Simulation summary

Q: What does PBEsol ΔSCF, scaled to measurement give for B6Ba3Ca2N12Na2Sr3 (R-3m)?
A: The estimated E_abs (Ce³⁺, lowest 4f→5d) is 2.75 eV.

Q: What does DFT (r2SCAN) give for N4TiZr2 (P2/m)?
A: The ΔHf is -1.46 eV/atom.

Q: What does r²SCAN+rVV10 give for a neutral Ge vacancy defect (Vac(Ge)) in BiGeTe3 (R-3) (germanium-rich environment)?
A: The defect formation energy is 1.49 eV.

Q: What does DFT (r2SCAN) give for Ga5NaNi28Zn22 (C2/m)?
A: The magnetic moment per atom is 0.00 Bohr magnetons per atom.

Task: estimate the r²SCAN+rVV10 result for CrHg3O6 (R3m).
Answer: magnetic moment per atom 0.00 Bohr magnetons per atom

Task: estimate the DFT (r2SCAN) result for Nb20Co3Pt6Al (Pm).
Answer: bulk modulus B0 210 GPa

Task: estimate the hybrid DFT (HSE06) result for BaSrHfSnO6 (F-43m).
Answer: calculated smallest direct band-gap energy Eg,dir 5.81 eV

Q: What does DFT (r2SCAN) give for Al3Pd12Ta(001) surface (P4/mmm)?
A: The surface formation energy is 1.59 J m⁻².

Task: estimate the r²SCAN+U+rVV10 result for Ca3CoHfO6 (C2/c).
Answer: max. atomic moment 2.60 μB, Js 0.00 T and energy of the lowest non-ferromagnetic order relative to the ferromagnetic state -1 meV per magnetic atom

Q: What does DFT (r2SCAN) give for NiTc3 (P63/mmc)?
A: The calculated energy gap is 0.00 eV.

Q: What does r²SCAN+U give for GaCrMoO6 (P42nm)?
A: The modulus of rigidity is 107 GPa and the Young's modulus is 276 GPa.

Task: estimate the DFT (r2SCAN) result for BiC3Zr4 (P63/mmc).
Answer: ΔHf -0.89 eV/atom